Computed values

rigid-ion Morse (force field) gives zircon (ZrSiO4) (-1% isotropic strain within the (110) plane) a strain energy of 2.482 meV atom⁻¹ and an average in-plane stress (tensile positive) of -3.688 GPa.
rev-vdW-DF2 gives α-molybdenum trioxide a calculated minimum vertical band gap of 2.632 eV. As measured, MoO3 (orthorhombic alpha-MoO3, Pnma) has a smallest direct gap of 3.2 eV (nanostructure, diffuse reflectance spectroscopy).
HSE06 predicts that In3B2As4Sb in Cm (remark: doubtful: it includes the strain energy of another functional's geometry) has a ΔEf of 0.0 eV atom⁻¹.
PET-OMAD-S (machine-learned potential) predicts that Cu4Pb2SeSTe4 in Cm has a VRH shear modulus G of 9.70 GPa, a Hill-averaged Young's modulus of 27.32 GPa, a Poisson's ratio from the Hill-averaged bulk and shear moduli of 0.408, a polycrystalline longitudinal elastic wave velocity vl of 3.069 km/s, a speed of sound (shear waves, polycrystal) of 1.208 km/s and a Debye temperature derived from elastic moduli of 136.1 K.
PET-MAD-S 1.6 (machine-learned potential) predicts that Cd4SeSPo2 in Ama2 has a cell volume per atom of 32 Å3/atom.
LDA predicts that TiPdSi2 in P4/mmm (+2% isotropic strain within the (001) plane) has a cell volume per atom of 14 Å3/atom.
GGA-PBEsol predicts that Rb4RuO4 in C2/m (remark: doubtful: the gap is so narrow that the bands may be inverted) has an average electron effective mass of 3.68 m_0.
r²SCAN gives Ag4CuCl5 in R3m ((0001) in-plane biaxial strain of +2.4%, no out-of-plane cell relaxation) a calculated minimum vertical band gap of 0.479 eV.
r²SCAN gives CsRb3Cd4O2Te4 in P1 a ΔEf of -1.1 eV atom⁻¹.
MACE-MPA-0 (machine-learned potential) gives ST12 germanium (+0.5% isotropic strain within the (001) plane) a strain energy of 0.483 meV atom⁻¹ and an average in-plane stress (tensile positive) of 0.700 GPa.
r²SCAN+rVV10 gives NbCrN in P4/nmm a cell volume per atom of 11 Å3/atom. When it is measured, the volume is 11.36 Å³/atom (diffraction).
r²SCAN gives Nb5MoSn2 in P-4m2 (-3% isotropic strain within the (001) plane) a calculated band-gap energy of 0.0 eV.
PBEsol+DMFT gives Ti2V2Si4As3P in I4mm a long-time d-shell moment in the paramagnet (maximum over sites) of 0.134 Bohr magnetons, a max. d-shell μ_inst of 1.821 Bohr magnetons and a quasiparticle mass renormalisation of 1.141.
GGA-PBEsol gives TaNb4VC3 in Cm a cell volume per atom of 13 Å3/atom.
GGA-PBEsol predicts that SnGe2C4Si in Ama2 has a ΔE relative to the I-4 configuration of 24.14 meV atom⁻¹.
HSE06 gives In3Ga2P4As in I-4m2 a ΔEf of -0.4 eV atom⁻¹.